{"compound": "Fe-Au compound FeAu", "space_group": "No. 221", "method": "GAM", "remark": "not the ground state", "density of states within about 0.2 eV of the Fermi energy [states/eV per atom]": 1.455, "near-EF spin polarization [%]": -81.72, "maximum site-projected spin moment [Bohr magnetons]": 3.193, "energy relative to the P4/mmm phase [meV per atom]": 49.55, "measured": "FeAu (P4/mmm): ordered moment = 2.5 μB (film, for Fe)"}
{"compound": "CuCdZn2O4 (copper cadmium zinc oxide)", "space_group": "No. 156", "method": "DFT-r2SCAN", "density of states within about 0.2 eV of the Fermi energy [states/eV per atom]": 0.192, "near-EF spin polarization [%]": -96.36, "maximum site-projected spin moment [Bohr magnetons]": 0.633}
{"compound": "SrP (strontium phosphide)", "space_group": "No. 194", "system": "started as NiAs type", "method": "DFT-r2SCAN", "density of states within about 0.2 eV of the Fermi energy [states/eV per atom]": 1.127, "average electron speed at the Fermi level [10⁵ m/s]": 3.132, "energy relative to the C2/m phase [meV per atom]": 299.0}
{"compound": "Rh7Al", "space_group": "Fm-3m", "system": "-0.75% biaxial strain in the (001) plane", "method": "DFT-PBEsol", "density of states within about 0.2 eV of the Fermi energy [states/eV per atom]": 0.948, "strain energy Es [meV per atom]": 2.164, "mean in-plane normal stress in the tension-positive convention [GPa]": -3.284}
{"compound": "Ti5Mo", "space_group": "P6/mmm", "method": "DFT-PBEsol", "density of states within about 0.2 eV of the Fermi energy [states/eV per atom]": 1.134}
{"compound": "Cr-Co compound CrCo7", "space_group": "No. 187", "method": "DFT (LDA)", "remark": "doubtful", "density of states within about 0.2 eV of the Fermi energy [states/eV per atom]": 1.089, "near-EF spin polarization [%]": -8.75, "G_VRH [GPa]": 146.5, "modulus of elasticity (Hill average) [GPa]": 372.1, "elastic stiffness coefficient c11 [GPa]": 471.9, "elastic stiffness coefficient c12 [GPa]": 181.5}
{"compound": "InSnSb (indium tin antimonide)", "space_group": "No. 186", "method": "DFT-PBEsol", "density of states within about 0.2 eV of the Fermi energy [states/eV per atom]": 0.395}
{"compound": "Ni-Pt-Bi compound NiPtBi3", "space_group": "No. 11", "method": "DFT-HSE06", "density of states within about 0.2 eV of the Fermi energy [states/eV per atom]": 0.419}
{"compound": "Pd-Au-Ga compound PdAuGa2", "space_group": "No. 123", "method": "WC", "density of states within about 0.2 eV of the Fermi energy [states/eV per atom]": 0.278}
{"compound": "AgSbTe2", "space_group": "No. 166", "method": "AM05", "density of states within about 0.2 eV of the Fermi energy [states/eV per atom]": 0.257, "average electron speed at the Fermi level [10⁵ m/s]": 7.062, "G_VRH [GPa]": 23.60, "modulus of elasticity (Hill average) [GPa]": 62.98, "energy relative to the Cmmm phase [meV per atom]": -89.09, "Poisson's ratio (Voigt–Reuss–Hill average)": 0.334}
{"compound": "Nb-Fe-Bi compound Nb6FeBi2", "space_group": "No. 189", "method": "DFT-HSE06", "density of states within about 0.2 eV of the Fermi energy [states/eV per atom]": 0.585}
{"compound": "Al5N3As2", "space_group": "I4/mmm", "method": "DFT (LDA)", "density of states within about 0.2 eV of the Fermi energy [states/eV per atom]": 0.143}
{"compound": "Ge3Se4", "space_group": "No. 12", "method": "MS-B86bl", "density of states within about 0.2 eV of the Fermi energy [states/eV per atom]": 0.357}
{"compound": "Ni-Ag-Cu-In compound NiAgCu2In2", "space_group": "No. 156", "method": "WC", "density of states within about 0.2 eV of the Fermi energy [states/eV per atom]": 0.305}
{"compound": "TiPtGe (titanium platinum germanide)", "space_group": "No. 129", "system": "+2.25% biaxial strain in the (001) plane, other dimensions held", "method": "DFT-HSE06", "density of states within about 0.2 eV of the Fermi energy [states/eV per atom]": 0.250}
{"compound": "Zr-Mn-In compound Zr2MnIn", "space_group": "No. 123", "system": "at 7.5 GPa", "method": "DFT-PBEsol", "density of states within about 0.2 eV of the Fermi energy [states/eV per atom]": 0.929, "average electron speed at the Fermi level [10⁵ m/s]": 3.672, "near-EF spin polarization [%]": -3.09, "maximum site-projected spin moment [Bohr magnetons]": 3.057}